We ran DFT-PBEsol on hexagonal NaCdCO3F (space group P-6m2) and found that its formation energy is -1.71 eV per atom.

When tetragonal SrAg4Ge3 (space group P4/mmm) (lattice parameters set to SrZn4Ge3 values) is calculated with DFT-r2SCAN, the bulk modulus is 107 GPa.

We ran r2SCAN+D3(BJ) on triclinic AgSb2Br12 (space group P-1) and found that its formation energy is -0.61 eV per atom.

When tetragonal MnGe4S5 (space group I4) is calculated with HISS (remark: not the ground state), the magnetic moment is 0.50 μB per atom.

When Zn4As3P5 (space group P1) is calculated with DFT (LDA), the calculated smallest direct gap is 1.678 eV.

When orthorhombic PtCo5Al6 (space group Cmmm) (pressurized to 4 GPa) is calculated with DFT-r2SCAN, the density of states within about 0.4 eV of the Fermi level is 0.365 states/eV per atom, the spin polarisation near the Fermi level is 44.65 % and the largest spin moment on one atom is 0.692 μB.

When trigonal ordered AlP0.375Sb0.625 (space group P3m1) is calculated with DFT-r2SCAN, the volume is 25.9 Å³ per atom.

When triclinic ordered BaSn0.25Ge0.75O3 (space group P1) is calculated with GLLB-SC, the calculated smallest direct gap is 5.907 eV.

We ran DFT-HSE06 on hexagonal Nb2RuTi3 (space group P63/mmc) and found that its calculated band gap is 0.00 eV.

We ran DFT-HSE06 on monoclinic V7Ga2O6 (space group C2/m) (lattice parameters set to Ti7Ga2O6 values) and found that its density of states within about 0.4 eV of the Fermi level is 0.153 states/eV per atom, its spin polarisation near the Fermi level is 21.91 % and its largest spin moment on one atom is 1.782 μB.

When monoclinic Cd3SbCl3 (space group Pm) is calculated with MS-PBEl, the electron effective mass is 0.21 electron masses.

We ran DFT-r2SCAN on Ba3Fe2GeO9 (space group P-3m1) (on the lattice of Ba3Fe2SnO9) and found that its calculated band gap is 0.00 eV.

We ran DFT (LDA) on monoclinic sodium pyrosilicate (Na6Si2O7) (space group P2/c) (under biaxial strain of +1% in the (001) plane) and found that its calculated smallest direct gap is 3.367 eV.

We ran DFT-r2SCAN on trigonal Sc3TaSn2 (space group P-3m1) and found that its bulk modulus is 94 GPa.

We ran DFT-PBEsol on monoclinic Sc4AsS4 (space group C2/m) and found that its density of states within about 0.2 eV of the Fermi level is 0.247 states/eV per atom.

When orthorhombic ordered TiBr2.5Cl0.5 (space group Amm2) is calculated with rVV10, the formation energy is -1.57 eV per atom.

When trigonal ZrSn3S7Te (space group P3m1) (ε_[1-100] = -1.6%, uniaxial) is calculated with rev-vdW-DF2, the density of states within about 0.4 eV of the Fermi level is 0.222 states/eV per atom, the energy relative to the unstrained cell is 1.795 meV/atom and the uniaxial stress, positive in tension is -1.510 GPa.

When tetragonal FeIr2Al4 (space group P42/mmc) is calculated with SCAN, the density of states within about 0.4 eV of the Fermi level is 0.265 states/eV per atom.

When monoclinic Ti3VMoC5 (space group Cm) is calculated with DFT-HSE06, the formation energy is -0.74 eV per atom.

When tetragonal LaCeNi2Bi2 (space group P-4m2) is calculated with DFT-PBEsol, the volume is 23.6 Å³ per atom.

We ran DFT-HSE06 on LaCr7O12 (space group Im-3) and found that its largest spin moment on one atom is 2.952 μB.

When hexagonal Ta2VFe3 (space group P63/mmc) is calculated with AM05 (remark: doubtful: it includes the strain energy of another functional's geometry), the formation energy is -0.24 eV per atom.

When AgBi2S3F (space group P21/m) is calculated with PBEsol+D3, the formation energy is -0.86 eV per atom.

When rhombohedral Sc4Ag2CuAl (space group R-3m) is calculated with DFT-r2SCAN, the elastic constant C33 is 165.8 GPa, the elastic constant C44 is 34.31 GPa, the Poisson's ratio (Hill average) is 0.317, the longitudinal speed of sound in a polycrystal is 5.111 km/s, the transverse speed of sound in a polycrystal is 2.646 km/s and the elastic Debye temperature is 329.6 K.

When trigonal ordered In0.5Ga0.5P (space group P3m1) is calculated with DFT-r2SCAN (remark: without LO-TO splitting), the highest zone-center phonon is 359 cm⁻¹. When In0.5Ga0.5P (alloy, F-43m) is measured, the highest zone-centre phonon is 372 cm⁻¹ (infrared transmission).

We ran DFT-PBEsol on hexagonal La6CuAuAl6Si4 (space group P-62m) (under biaxial strain of +4.5% in the (0001) plane) and found that its volume is 22.8 Å³ per atom.

When trigonal ordered Hf0.25Zr0.75Sb0.5P0.5 (space group P3m1) ((10-10) in-plane biaxial strain of -1.5%, no out-of-plane cell relaxation) is calculated with PET-OMAD-S (machine-learned potential), the energy relative to the unstrained cell is 8.312 meV/atom and the mean in-plane stress, positive in tension is -4.476 GPa.

When tetragonal BeCu2SiS4 (space group I-42m) is calculated with PET-OMAD-S (machine-learned potential), the volume is 16.3 Å³ per atom.

When Sb7O5F11 (space group C2) (at 5 GPa) is calculated with evGW0@r2SCAN, the calculated smallest direct gap is 5.657 eV.

When trigonal MgZn5Se2Te4 (space group P3m1) is calculated with AM05, the volume is 27.2 Å³ per atom.

We ran M11 on monoclinic ordered Cd0.625Mg0.375S0.875Te0.125 (space group Cm) and found that its calculated band gap is 6.95 eV.

We ran vdW-DF-C09 on rhombohedral NaScPb2O6 (space group R3) and found that its formation energy is -1.81 eV per atom.